Computed values

According to r2SCAN, La<sub>2</sub>(HPO<sub>3</sub>)<sub>3</sub>·2H<sub>2</sub>O (P-1) has a bulk modulus K of 44 GPa.

According to r2SCAN, Ru2MoSi (P4/mmm) has a bulk modulus K of 296 GPa.

According to r2SCAN+rVV10, guanajuatite (bismuth triselenide) has a bulk modulus K of 31 GPa. In the lab, Bi2Se3 (R-3m) shows a bulk modulus of 32.9 GPa (powder, equation-of-state fit).

At the r2SCAN level, Zr<sub>6</sub>MnAu (I4/mmm) shows a bulk modulus K of 100 GPa.

According to r2SCAN, K<sub>2</sub>U<sub>3</sub>O<sub>8</sub>(TeO<sub>3</sub>)<sub>2</sub> (P-1) has a bulk modulus K of 34 GPa.

At the r2SCAN+rVV10 level, Ca<sub>4</sub>Sb<sub>2</sub>S (I-42d) shows a bulk modulus K of 41 GPa.

According to r2SCAN, MnNb4S8 (P63/mmc) has a bulk modulus K of 67 GPa.

According to r2SCAN, V<sub>5</sub>C<sub>2</sub> (C2/c) has a bulk modulus K of 264 GPa.

According to r2SCAN, MgCuAuAl (F-43m) has a bulk modulus K of 113 GPa.

According to r2SCAN, Ba2NdSbO6 (Fm-3m) has a bulk modulus K of 137 GPa.

At the r2SCAN level, Rh<sub>3</sub>IrZn<sub>4</sub> (P4/mmm) shows a bulk modulus K of 204 GPa.

According to r2SCAN, MnPd<sub>4</sub>Pt (P2/m) has a bulk modulus K of 182 GPa.

According to r2SCAN, Ca2Ni2Al3 (C2/m) has a bulk modulus K of 71 GPa.

According to r2SCAN+rVV10, Sr<sub>2</sub>Sb<sub>3</sub> (P2<sub>1</sub>/c) has a bulk modulus K of 36 GPa.

At the r2SCAN level, Mn<sub>2</sub>ZnGa (P4/mmm) shows a bulk modulus K of 90 GPa.

According to r2SCAN+rVV10, Sr<sub>2</sub>SnSe<sub>3</sub> (C2/c) has a bulk modulus K of 44 GPa.

According to r2SCAN, Ti<sub>2</sub>Ru<sub>3</sub>Al (P4/mmm) has a bulk modulus K of 228 GPa.

According to r2SCAN, MgZnGeO<sub>4</sub> (P4<sub>1</sub>22) has a bulk modulus K of 179 GPa.

At the r2SCAN level, Ba4PtAs (I4/mcm) shows a bulk modulus K of 25 GPa.

At the r2SCAN level, calcium tellurate (P2/c) shows a bulk modulus K of 109 GPa.

At the r2SCAN level, Cu<sub>2</sub>Au<sub>6</sub>In (C2/m) shows a bulk modulus K of 129 GPa.

At the r2SCAN level, Ti<sub>3</sub>SnCN (P-3m1) shows a bulk modulus K of 174 GPa.

At the r2SCAN level, LaCuMg<sub>2</sub>Se<sub>4</sub> (Cmcm) shows a bulk modulus K of 67 GPa.

According to r2SCAN, Ba2HfF8 (Cm) has a bulk modulus K of 54 GPa.

According to r2SCAN+rVV10, Ba<sub>3</sub>Au<sub>4</sub>P<sub>2</sub> (C2/m) has a bulk modulus K of 64 GPa.

At the r2SCAN level, BaGd2PtO5 (P4/mbm) shows a bulk modulus K of 144 GPa.

At the r2SCAN level, Ba<sub>2</sub>PtZn<sub>6</sub>Al (R-3m) shows a bulk modulus K of 59 GPa.

At the r2SCAN level, SrLa<sub>2</sub>Mg<sub>9</sub> (R-3m) shows a bulk modulus K of 34 GPa.

According to r2SCAN, Ba2NdNbO6 (Fm-3m) has a bulk modulus K of 141 GPa.

At the r2SCAN level, Be2SeS (P-4m2) shows a bulk modulus K of 88 GPa.

At the r2SCAN level, α-barium hexafluorozirconate shows a bulk modulus K of 53 GPa.

At the r2SCAN level, BaAgO<sub>2</sub> (P4/mmm) shows a bulk modulus K of 96 GPa.